First-principles data

We ran MACE-MPA-0 (machine-learned potential) on Be₃ZnO₄ (I4̄2m) and found that its average volume per atom is 8 Å³ per atom.
We ran DFT-PBEsol on the Ag₃Cu₇(101) surface (P4/mmm) (11.2 Å thick film) and found that its WF is 4.5 eV.
We ran DFT-PBEsol on a Se substitutional on Te (Se_Te) in MgPd₇As₂Te₂ (I4/mmm) (1/4 substitution) and found that its near-Fermi-level density of states (DOS, window half-width ≈ 0.4 eV) is 0.407 states/eV per atom.
We ran DFT-r2SCAN on a B substitutional on Zn (4-fold site) in Zn2TiO4 (P4_322) (1 in 8) and found that its net magnetic moment of the simulation cell (spin only) is 1 μ_B and its maximum site-projected spin moment is 0.246 μ_B.
As measured, undoped BeO (wurtzite, P63mc) has a band gap of 10.6 eV. We ran DFT-PBEsol on a Ge substitutional on Be (Ge_Be) in α-beryllia (1/36 substitution) and found that its computed largest energy gap near the Fermi level is 3.398 eV and its computed HOMO-LUMO energy gap ΔE_HL is 3.398 eV.
When a Sn substitutional on Sb (Sn_Sb) (site 1 of 4) in In₂Al₅Sb₇ (Imm2) (1/14 substitution) is calculated with DFT-HSE06 (remark: doubtful: the cell isn't fully relaxed), the computed largest energy gap near the Fermi level is 0.778 eV and the computed HOMO-LUMO energy gap ΔE_HL is 0.000 eV.
When a Se substitutional on Te (Se_Te) (6-fold site) in a sheet of GdTe₃ (gadolinium tritelluride) (1/24 substitution) is calculated with DFT-HSE06 (remark: doubtful), the near-E_F spin polarization is 2.71 %.
We ran TM on a neutral Ni-on-Cu antisite in TiNi2Cu (P4/mmm) (32-atom cell, from the pure elements) (remark: doubtful: it includes the strain energy of another functional's geometry) and found that its formation energy E_f is -0.1 eV.
When Rb4OBr2 (I4/mmm) is measured, the volume is 36.52 Å³/atom (diffraction). We ran DFT (LDA) on Rb4OBr2 (I4/mmm) and found that its average volume per atom is 33 Å³ per atom.
When a slab cut parallel to the (100) plane of PtSiS (approx. thickness 9 Å, Se instead of the outermost S) is calculated with DFT-PBEsol, the average nearest-neighbor distance is 2.246 Å, the height difference Δz between the highest and lowest atoms is 7.611 Å and the substituent–host nearest-neighbor distance in the film is 2.361 Å.
When the (11-20) surface of Li4SrBi2 (R-3m) (11.9 Å film) is calculated with HSE12+SOC, the computed minimum direct band gap is 0.793 eV.
We ran PET-OMAD-S (machine-learned potential) on the (001) surface of Ag2Zn3Ga2 (C2/m) (13.0 Å film) and found that its surface energy is 0.8 J/m².
When Co₄Cu (R3̄m) is calculated with SevenNet-0 (machine-learned potential), the modulus of rigidity (Hill average) is 36.87 GPa, the Young's modulus E in the Hill approximation is 104.7 GPa, the second-order elastic constant C11 is 347.9 GPa, the second-order elastic constant C12 is 191.0 GPa, the second-order elastic constant C13 is 151.4 GPa and the second-order elastic constant C33 is 294.8 GPa.
When PbSnS₂ (P1) is calculated with WC, the computed HOMO-LUMO energy gap ΔE_HL is 0.000 eV.
We ran DFT-r2SCAN on a Ge substitutional on Sn (Ge_Sn) in MoRh₆Sn (P4/mmm) (1/4 substitution) and found that its near-Fermi-level density of states (DOS, window half-width ≈ 0.4 eV) is 0.659 states/eV per atom.
When LiCu₂TaSe₄ (P4̄2m) is calculated with DFT-r2SCAN, the computed largest energy gap near the Fermi level is 1.723 eV and the computed HOMO-LUMO energy gap ΔE_HL is 1.723 eV.
We ran HSEsol on a F substitutional on O (F_O) (site 3 of 4) in CaZrTi₂O₇ (C2) (1/21 substitution) and found that its computed largest energy gap near the Fermi level is 3.661 eV, its computed HOMO-LUMO energy gap ΔE_HL is 1.888 eV, its net magnetic moment of the simulation cell (spin only) is 1 μ_B and its maximum site-projected spin moment is 0.672 μ_B.
We ran r2SCAN+D3(BJ) on LaSc3I4Br4 (Cm) and found that its density ρ is 4.763 g cm⁻³, its average nearest-neighbor distance is 2.831 Å, its lattice parameter a is 13.78 Å, its cell length b is 8.001 Å, its lattice constant c is 9.708 Å and its β angle of the conventional unit cell is 134.2 °.
We ran DFT-r2SCAN on Sr₂MgAl₇ (P4̄m2) and found that its lattice parameter a is 4.455 Å and its lattice constant c is 11.49 Å.
When the SnAu(110) surface (Pm3̄m) (12.3 Å thick film) is calculated with MS0, the WF is 4.4 eV.
We ran BEEF-vdW on the MgCd₂SSe₂(100) surface (Cmc2₁) (18.9 Å thick film) and found that its ionization potential (IP) is 6.4 eV.
We ran DFT-PBEsol on the BiGaSe₃(001) surface (P2₁/m) (20.0 Å thick film) and found that its computed VBM–CBM gap is 0.5 eV.
When the Ra₂TeF₂(101) surface (I4/mmm) (8.5 Å thick film) is calculated with DFT-HSE06, the EA is 0.8 eV.
When Co2Ni3PtSi6 (Pm) is calculated with DFT-PBEsol, the average volume per atom is 12 Å³ per atom.